Computed values

1. TiGeSi in Fdd2, +1.6% biaxial strain in the (001) plane, other dimensions held: PBEsol mean NN distance 2.610 Å, distance from germanium to the closest atom in its first coordination shell 2.611 Å, maximum first-shell bond length around germanium 2.848 Å
2. GeSn2Te3 in P-3m1, no. 164, +2% (0001) biaxial strain, out-of-plane dimension fixed: PBEsol total energy per atom referenced to zero strain 6.095 meV per atom, avg. in-plane stress (+ = tension) 1.706 GPa
3. Cd5HgSe5Te in P3m1, no. 156: Stillinger-Weber (force field) (remark: without LO-TO splitting) highest-frequency Γ mode without LO–TO splitting 254 cm-1
4. SnZr3 in Fm-3m, no. 225: PBE lowest q = 0 optical phonon frequency ν_opt (minus sign if imaginary) 123.5 cm-1
5. BiBr6Sb, two-dimensional structure: r²SCAN calculated energy gap 2.88 eV
6. Cd3MgO4 in P3m1, no. 156, uniaxial ε_[0001] = +1%, ε⊥ = 0: PBE tension-positive uniaxial stress 1.475 GPa
7. Ga4N2PAs in I-42m, +2% biaxial strain in the (110) plane: PET-MAD-S 1.6 (machine-learned potential) mean atomic volume 16.4 Å³/atom
8. Th2BiO2I in P4mm: PBEsol D(E) averaged from about 0.2 eV below to about 0.2 eV above EF 0.085 states/eV per atom, GH 48.43 GPa, aggregate Young's modulus Y (VRH) 117.8 GPa, elastic stiffness c11 146.0 GPa, elastic stiffness c12 58.35 GPa, elastic stiffness c13 49.14 GPa
9. Au7Rb4Sn2 in R-3m, no. 166: WC mean atomic volume 30.1 Å³/atom [experimental value: volume 29.88 Å³/atom (diffraction)]
10. Co2Cr in I4/mmm, no. 139: MEAM (force field) GH 58.84 GPa, aggregate Young's modulus Y (VRH) 160.3 GPa, Poisson's ratio (Voigt–Reuss–Hill average) 0.362, longitudinal wave speed cL in a polycrystal 5.699 km/s, polycrystalline shear wave velocity 2.649 km/s, elastic-constant Debye temperature TD 396.8 K
11. YAH (yttrium orthoaluminate), biaxially strained by +3% in the (11-20) plane: vdW-DF-C09 mean atomic volume 12.2 Å³/atom [experimental value: unstrained YAlO3 (P63/mmc): volume 12.34 Å³/atom (diffraction)]
12. GeSi5 in C2/m, no. 12: LDA calculated density 2.927 g/cm3, mean NN distance 2.343 Å, cell length a 19.90 Å, cell length b 3.834 Å, unit cell dimension c 6.336 Å, ∠(a, c) of the conventional cell 90.01 °
13. Al2Cu in P-3m1, +1% uniaxial strain along [1-100]: EAM (force field) (remark: doubtful: it relaxed to a cell whose proportions differ from the given one's by over 8%) total energy per atom referenced to zero strain 0.485 meV per atom, tension-positive uniaxial stress 1.105 GPa
14. Cu2GaMnSe4 in I-4, no. 82, uniaxial ε_[001] = +1%, ε⊥ = 0: PBEsol magnetization M 0.50 μB/atom
15. AgNiP in Pnma, no. 62: PET-OMat-S (machine-learned potential) E_f -0.13 eV/atom
16. Mo2N5V3 in R-3m, no. 166, at the lattice parameters of Ti3Mo2N5: PBEsol mean NN distance 2.093 Å, average of the 6 shortest interatomic distances from the V site 2.079 Å
17. GeNb2SiV2 in P4mm, no. 99: r²SCAN mean atomic volume 15.0 Å³/atom
18. In3GaAlAs5 in Cm: PBE mean atomic volume 27.1 Å³/atom
19. Al5InSe3Te3, two-dimensional structure: PBEsol (remark: doubtful) valence band maximum below the vacuum level 5.42 eV
20. AlGa2InS6 in R3, no. 146, +1.5% uniaxial deformation along [11-20]: LDA mean strain normal to the load axis -0.489 %
21. HfO4Sn in Pnc2, no. 30: MACE-MPA-0 (machine-learned potential) mean atomic volume 12.4 Å³/atom
22. CdO2Zn in R3m, no. 160: PBEsol calculated density 6.257 g/cm3, mean NN distance 2.040 Å, cell length a 3.365 Å, unit cell dimension c 34.06 Å, average of the 4 shortest interatomic distances from the Cd site 2.169 Å
23. Cu (copper) in Fm-3m, no. 225: PBEsol D(E) averaged from about 0.2 eV below to about 0.2 eV above EF 0.299 states/eV per atom, average electron speed at the Fermi level 10.87 10⁵ m/s
24. ZrGeO4 in P4/nbm: LDA calculated Eg (direct) 3.421 eV
25. HfN3NbTi in P-3m1, no. 164, -1.5% uniaxial deformation along [0001]: r²SCAN D(E) averaged from about 0.4 eV below to about 0.4 eV above EF 0.381 states/eV per atom, total energy per atom referenced to zero strain 2.018 meV per atom, tension-positive uniaxial stress -4.550 GPa
26. B2NP in P-4m2, no. 115: GFN1-xTB (tight binding) bulk modulus B0 235 GPa
27. Ru3Co5 in Pmm2: LDA cell length a 3.519 Å, cell length b 5.036 Å, unit cell dimension c 4.982 Å, calculated density 11.24 g/cm3, mean NN distance 2.419 Å, distance from cobalt to the closest atom in its first coordination shell 2.396 Å
28. HfO8Ti3 in C222, no. 21, at a pressure of 8 GPa: PBEsol maximum first-shell bond length around oxygen 2.080 Å, relative volume variation -4.037 %
29. Cu2MnSn in Cmcm, -0.75% biaxial strain in the (100) plane: optB88-vdW D(E) averaged from about 0.2 eV below to about 0.2 eV above EF 0.517 states/eV per atom, spin polarization near the Fermi level -26.35 %, maximum site-projected spin moment 3.360 μ_B [experimental value: unstrained Cu2MnSn (Heusler, Fm-3m): ordered moment 4.1 μB (for Mn)]
30. Ru2PtNiAl4 in R-3m: PBEsol E_f -0.76 eV/atom
31. CNNb2 in P4/nmm, no. 129: AM05 D(E) averaged from about 0.2 eV below to about 0.2 eV above EF 0.427 states/eV per atom
32. Ga2NP in P3m1, no. 156, -3% (0001) biaxial strain, out-of-plane dimension fixed: PET-OMat-S (machine-learned potential) total energy per atom referenced to zero strain 22.18 meV per atom, avg. in-plane stress (+ = tension) -7.656 GPa